wurtzite mercuric telluride (space group P63mc), at the lattice parameters of CdTe
functional: hybrid DFT (HSE06)
calculated band-gap energy: 0.00 eV
measured: unstrained HgTe (phase not stated): band gap 0.0 eV (zero-gap material)

germanium(IV) fluoride (space group I-43m), at a pressure of 1 GPa
functional: DD-r2SCANH
calculated band-gap energy: 12.41 eV

cubic perovskite potassium manganese trichloride, at a pressure of 1 GPa
functional: DD-r2SCANH
calculated band-gap energy: 6.91 eV

Ru-Co-Al compound Ru2CoAl3 (space group P4/mmm)
functional: DFT (LDA)
calculated band-gap energy: 0.00 eV

Pb3CdSe4 (space group Amm2), at 1 GPa
functional: M08-SO
calculated band-gap energy: 2.60 eV

Cr-Pt-Cu compound CrPt6Cu (space group P4/mmm), 67% unlike-species pairs, P4/mmm ordering
functional: DFT-PBEsol
calculated band-gap energy: 0.00 eV

C22H16N2 (space group P21/c), at a pressure of 1 GPa
functional: vdW-DF
calculated band-gap energy: 1.94 eV

C14 TiCr2 (space group P63/mmc)
functional: hybrid DFT (HSE06)
calculated band-gap energy: 0.00 eV

SnGeO2 (space group Pc), +1% biaxial strain in the (010) plane, other dimensions held
functional: DD-RSH-CAM
calculated band-gap energy: 2.72 eV

Ti-Cr compound Ti3Cr2 (space group R-3m)
functional: hybrid DFT (HSE06)
calculated band-gap energy: 0.00 eV

Al2SiO5 (space group Pnnm)
functional: DD-PBE0
calculated band-gap energy: 8.70 eV
measured: band gap 9.2 eV (andalusite, 300 K, normal-incidence specular reflectance)

wurtzite ZnTe (space group P63mc), +1.5% biaxial strain in the (11-20) plane
functional: hybrid DFT (HSE06)
calculated band-gap energy: 1.97 eV
measured: ZnTe (P63mc): band gap 2.3 eV (nanostructure, micro-photoluminescence of single nanowires at room temperature)